DFT (PBEsol) run on Ta4CoCu3Al4 in Amm2, No. 38, under 10 GPa pressure finished: atomic volume = 13.4 Å³/atom
PET-OMat-S+D3(BJ) (machine-learned potential) run on Sn3GeO8 in Pmmm, +1% biaxial strain in the (010) plane finished: atomic volume = 11.9 Å³/atom
B3PW91 run on brookite TiO2 in Pbca, No. 61, +1.5% axial strain along [100] at fixed cross-section finished: theoretical bandgap energy = 4.02 eV [measured: unstrained TiO2 (brookite, Pbca): band gap 3.2 eV (approximate)]
PET-OMAD-S (machine-learned potential) run on Li2HgSiSe4 in Ama2, No. 40 finished: shear modulus (VRH average) = 12.18 GPa, E_VRH = 32.65 GPa, maximum phonon frequency at Γ (simulation cell) = 459.4 cm^-1, ΔE relative to the I-42m configuration = 2.872 meV/atom, Poisson's ratio (Voigt–Reuss–Hill average) = 0.340, polycrystalline longitudinal sound velocity = 3.217 km/s
mBEEF run on Ca2LiGa3Al4 in P-4m2, No. 115 finished: DOS near EF (about ±0.2 eV) = 0.215 states/eV per atom
rev-vdW-DF2 run on In2Br3I3 in P-6, No. 174, under 3 GPa pressure finished: theoretical bandgap energy = 1.11 eV
DFT (r2SCAN) run on Ga5AlN2As4 in Cm, -3% uniaxial strain along [001] finished: unit-cell parameter a = 16.20 angstrom, unit-cell parameter b = 3.743 angstrom, c-axis length = 7.351 angstrom, density ρ = 5.375 g cm⁻³, avg. NN distance rNN = 2.151 angstrom, d_min(As–first shell) = 2.349 angstrom
HSE12 run on In8Al2As8BiSb in Pm finished: theoretical bandgap energy = 0.44 eV
PET-OMat-S (machine-learned potential) run on Ti5Pt4NiGe5 in R3m finished: shear modulus (VRH average) = 59.91 GPa, E_VRH = 158.7 GPa, elastic stiffness constant C11 = 239.2 GPa, elastic stiffness constant C12 = 112.9 GPa, elastic stiffness constant C13 = 98.54 GPa, elastic stiffness constant C33 = 259.0 GPa
DFT (r2SCAN) run on Au2CuSbO4 in P1, No. 1 finished: DOS near EF (about ±0.2 eV) = 0.279 states/eV per atom
DFT (r2SCAN) run on Ti2P in Pnma finished: unit-cell parameter a = 6.466 angstrom, unit-cell parameter b = 3.435 angstrom, c-axis length = 7.958 angstrom, density ρ = 4.762 g cm⁻³, avg. NN distance rNN = 2.487 angstrom [measured: Ti2P (phase not stated): density 4.67 g/cm³ (X-ray)]
hybrid DFT (HSE06) run on Ta2Pt in I4/mmm, No. 139 (remark: doubtful: it includes the strain energy of another functional's geometry) finished: enthalpy of formation = -0.52 eV per atom
DFT (r2SCAN) run on TaAl2O4 in Imma, No. 74 finished: enthalpy of formation = -2.47 eV per atom
B1WC run on NdBr3 in Cmcm, No. 63 finished: theoretical bandgap energy = 2.27 eV
DFT (r2SCAN) run on TiNiSi-type MnCoSi, +2% uniaxial deformation along [010] finished: unit-cell parameter a = 5.735 angstrom, unit-cell parameter b = 3.779 angstrom, c-axis length = 6.704 angstrom, density ρ = 6.489 g cm⁻³, avg. NN distance rNN = 2.357 angstrom, d_min(Si–first shell) = 2.257 angstrom [measured: MnCoSi (Pnma): a = 5.863, b = 3.689, c = 6.859 Å (polycrystal, 295 K, X-ray diffraction, on the paper's own axes)]
PET-OMAD-S (machine-learned potential) run on Hg5SSeTe3 in R3m finished: shear modulus (VRH average) = 12.20 GPa, E_VRH = 33.50 GPa, elastic stiffness constant C11 = 65.32 GPa, elastic stiffness constant C12 = 34.12 GPa, elastic stiffness constant C13 = 31.20 GPa, elastic stiffness constant C33 = 73.90 GPa